{"compound": "ferroelectric LiNbO3", "space_group": "R3c", "system": "+1% biaxial strain in the (0001) plane", "measured": "unstrained LiNbO3 (R3c): volume = 10.61 Å³/atom (293 K, diffraction)", "method": "PBEsol", "V/N [Å³ per atom]": 10.7}
{"compound": "Au₂Ga₂S₃Se", "space_group": "P3m1", "system": "at 3 GPa", "method": "r²SCAN+rVV10", "V/N [Å³ per atom]": 22.3}
{"compound": "In₆P₃AsSb₂", "space_group": "P3m1", "system": "-1.5% uniaxial strain along [1-100]", "method": "LDA", "V/N [Å³ per atom]": 28.0}
{"compound": "V2MoCr", "space_group": "F-43m", "method": "mBEEF", "V/N [Å³ per atom]": 13.1}
{"compound": "PtNi₂Si₄", "space_group": "R3̄m", "system": "at 9 GPa", "method": "PBEsol", "V/N [Å³ per atom]": 12.9}
{"compound": "rock-salt gallium nitride", "space_group": "Fm3̄m", "system": "+2% uniaxial strain along [001]", "measured": "unstrained GaN (P63mc): volume = 11.52 Å³/atom (diffraction)", "method": "PBEsol", "V/N [Å³ per atom]": 9.5}
{"compound": "Ti₃Mo₂", "space_group": "R3̄m", "method": "MACE-MPA-0 (machine-learned potential)", "V/N [Å³ per atom]": 16.2}
{"compound": "ordered Sr₀.₂₅Ba₀.₇₅S", "space_group": "R3̄m", "method": "LDA", "V/N [Å³ per atom]": 29.7}
{"compound": "In₃Al₂P₂As₃", "space_group": "R3m", "method": "r²SCAN+SOC", "V/N [Å³ per atom]": 25.1}
{"compound": "CdHgBe₂Te₄", "space_group": "P3m1", "method": "PBEsol", "V/N [Å³ per atom]": 27.9}
{"compound": "PtPd", "space_group": "P-6m2", "method": "LDA", "V/N [Å³ per atom]": 14.6}
{"compound": "NaPd₂H", "space_group": "Fd3̄m", "method": "MACE-MPA-0 (machine-learned potential)", "V/N [Å³ per atom]": 16.4}
{"compound": "Hf3Sb2", "space_group": "R-3m", "method": "HSE06", "V/N [Å³ per atom]": 24.1}
{"compound": "CdI2-type vanadium diiodide", "space_group": "P3̄m1", "method": "HSE06+D3", "V/N [Å³ per atom]": 33.4}
{"compound": "LaIn₂AuO₆", "space_group": "P1̄", "method": "MACE-MPA-0 (machine-learned potential)", "V/N [Å³ per atom]": 14.3}
{"compound": "CuGe2As3", "space_group": "Imm2", "method": "HSE06", "V/N [Å³ per atom]": 22.1}
{"compound": "Mn2FeGa", "space_group": "F-43m", "system": "-1% biaxial strain in the (001) plane", "method": "HSE06", "remark": "doubtful", "V/N [Å³ per atom]": 15.3}
{"compound": "CaMgAuAl", "space_group": "Cmc2₁", "method": "r²SCAN+SOC", "V/N [Å³ per atom]": 21.7}
{"compound": "KMg₂Cd₂Sb₃", "space_group": "R3̄m", "method": "PET-OMat-S (machine-learned potential)", "V/N [Å³ per atom]": 31.6}
{"compound": "HfSn2Te6", "space_group": "P-3m1", "method": "rVV10", "V/N [Å³ per atom]": 32.8}
{"compound": "AlB₂N₃", "space_group": "P3m1", "system": "-0.5% uniaxial strain along [11-20]", "method": "r2SCAN", "V/N [Å³ per atom]": 7.4}
{"compound": "HgPbS₂", "space_group": "P4̄m2", "system": "at 2 GPa", "method": "PBE0+SOC", "V/N [Å³ per atom]": 29.2}
{"compound": "Ba₂SrMg₂As₄", "space_group": "C2/m", "method": "GAM", "V/N [Å³ per atom]": 30.1}
{"compound": "W2P", "space_group": "I4/mcm", "method": "HSE06", "V/N [Å³ per atom]": 14.0}